Within r²SCAN, rhombohedral FeNi₂Pd in R3m, #160 is found to have a total magnetic moment per atom of 1.18 μB per atom.
Within PET-MAD-S 1.6 (machine-learned potential), orthorhombic GeSeSnTe in Pmm2, #25 ((001) biaxial strain, ε = -0.75%) (remark: without LO-TO splitting) is found to have an ω_max(Γ) of 171 1/cm.
Within PBE, Rb2Mg2SbBi in P4mm (remark: doubtful) is found to have a mean electronic dielectric constant ε_∞ of 9.327.
Within PBE, wurtzite AlAs in P63mc (remark: without LO-TO splitting) is found to have an ω_max(Γ) of 349 1/cm. Experiment gives AlAs (zinc blende, F-43m) a highest zone-centre phonon of 363 cm⁻¹ (Raman).
monoclinic Fe₇Mn in P2/m, #10 was studied in PBE, where its average volume per atom equals 11.4 Å^3/atom.
tetragonal MnZn₃ in P4/mmm, #123 ((001) biaxial strain, ε = +1.6%) was studied in PBEsol, where its density of states N(E) averaged over approximately E_F ± 0.4 eV equals 0.408 states/eV per atom, its largest atomic spin magnetic moment equals 2.658 μB, its E_strain equals 2.211 meV atom⁻¹ and its direction-averaged in-plane stress σ_ip (positive for tension) equals 1.960 GPa. Measurements on unstrained MnZn3 (α) find an ordered moment of 2.5 μB (for Mn, neutron diffraction).
monoclinic GaInSe₃ in C2/m, #12 was studied in r²SCAN, where its ρ_calc equals 5.595 g/cm^3, its mean NN distance equals 2.562 Å, its lattice parameter along the a axis equals 16.56 Å, its b lattice parameter equals 4.000 Å, its lattice constant c equals 7.756 Å and its interaxial angle β in the conventional cell equals 103.1 deg.
Cu3In2ScO6 in P-3m1 was studied in MACE-MPA-0 (machine-learned potential), where its B_0 equals 117 GPa.
Within PBEsol, cubic In₂LiRu in Fm3̄m, #225 ((110) biaxial strain, ε = +1.5%) is found to have a ρ_calc of 8.291 g/cm^3, a mean NN distance of 2.775 Å, a minimum distance from Li to its nearest neighbors of 2.773 Å, a longest Li–neighbour distance in the first coordination sphere of 2.829 Å and a perpendicular strain ε_⊥ along the (110) normal of -1.062 %.
rhombohedral Ge₃Si₂ in R3̄m, #166 ((0001) biaxial strain, ε = +2.4%) was studied in GFN1-xTB (tight binding), where its average volume per atom equals 24.1 Å^3/atom.
CdI2-type hafnium disulphide was studied in PBE+D3(BJ), where its frequency of the lowest Γ-point optical mode (negative values denote imaginary frequencies) equals 152.6 1/cm.
monoclinic Ge₆Si₅Sn in C2, #5 ((010) biaxial strain, ε = -1%) was studied in GFN1-xTB (tight binding), where its frequency of the lowest Γ-point optical mode (negative values denote imaginary frequencies) equals 53.32 1/cm.